Computed values

Formula	Symmetry	Case	Theory	Calculated minimum direct energy gap [eV]	experiment
AuInCl4	C2/m	under an applied pressure of 0.5 GPa	hybrid DFT (HSE06)	2.315	-
Mo4S5SeTe2	Cm	-1.5% biaxial strain in the (100) plane	rev-vdW-DF2	0.856	-
ordered ZrSe1.5S1.5	-	sheet	DFT (r2SCAN)	1.160	-
YAlO3	C2/m	-	DFT (PBEsol)	3.918	-
rock-salt NaBr	Fm-3m	+2.4% biaxial strain in the (001) plane	GW (G0W0@LDA)	6.382	unstrained NaBr (rock-salt, Fm-3m): band gap = 7.5 eV (approximate)
Li2TaNbO6	R3	under biaxial strain of -2.25% in the (11-20) plane, other dimensions fixed	HSE06@PBE	5.641	-
rock-salt CsCl	Fm-3m	on the lattice of CsBr	PBE0@PBE	6.708	unstrained CsCl (Pm-3m): band gap = 8.0 eV
Sc2SeTe2	-	sheet, +2% uniaxial strain in its plane, at right angles to a shortest lattice vector	hybrid DFT (HSE06)	1.944	-
GaAl2As3	P3m1	-	DFT (r2SCAN)	1.590	-
InGaAlP3	P3m1	(0001) biaxial strain, ε = -3%	HSE06@PBE	1.919	-
Sr2ZrSnO6	P4/mmm	-	DFT (PBE)	2.450	-
GaB2N3	Imm2	(001) biaxial strain, ε = -0.8%	GW (G0W0@PBEsol)	4.612	-
MnPS3 (manganese thiophosphate)	C2/m	uniaxial strain ∥ [100]: -1.5%	DFT-LDA	0.848	unstrained MnPS3 (monoclinic, C2/m): band gap = 3.0 eV
TiSiC2	P3m1	-	DFT (PBE)	1.090	-
Mg2CdZnO4	P4/mmm	(110) biaxial strain, ε = +1%	HSE06@PBE	3.721	-
CdSeMoO6	-	sheet, biaxially strained in plane by -3%	rSCAN	3.782	-
wurtzite magnesium sulphide	-	-	GW (G0W0@PBEsol)	5.059	-
ordered CdS0.5Se0.5	P3m1	under biaxial strain of +1% in the (0001) plane, other dimensions fixed	HSE06@PBE	1.424	-
SrReH9	P63/mmc	-	DFT-LDA	3.181	-
Ti2S3Se	-	sheet	hybrid DFT (HSE06)	1.210	-
marcasite-type osmium diphosphide	Pnnm	uniaxial strain ∥ [100]: +2%	DFT (PBEsol)	1.070	-
B-Ta2O5	C2/c	+1.5% biaxial strain in the (010) plane	HSE06@PBE	5.080	unstrained Ta2O5 (Amm2): band gap = 4.0 eV (powder, diffuse reflectance)
LiC	Immm	(001) biaxial strain, ε = +2%	HSE06@PBE	4.809	-
CdTe (cadmium(II) telluride)	-	uniaxial strain ∥ [001]: -1%	DFT (r2SCAN)	1.131	unstrained CdTe (zincblende, F-43m): band gap = 1.43 eV (298 K)
tetragonal germanium(IV) sulfide	I-42d	-	DFT (r2SCAN)	3.113	-
AgCuHgI4	P222	(100) biaxial strain, ε = +2.4%	DFT (PBE)	0.536	-
Ruddlesden-Popper distrontium titanate	-	under an applied pressure of 4 GPa	DFT (r2SCAN)	2.636	-
Cs2Sn2Cl3Br3	P-4m2	+3.6% uniaxial strain along [100]	PBE+D3	0.634	unstrained CsSnCl1.5Br1.5 (alloy, Pm-3m): band gap = 2.26 eV (diffuse reflectance)
Cd5S2SeTe2	R3m	-0.75% uniaxial strain along [0001]	hybrid DFT (HSE06)	0.891	-
ScInGa2O6	P-3m1	-	PBE0	4.701	-
ScGaAl2N4	Pm	-	GW (G0W0@PBE)	4.604	-
cubic diamond (carbon)	-	-	hybrid DFT (HSE06)	7.022	smallest direct gap = 7.4 eV (diamond, 300 K)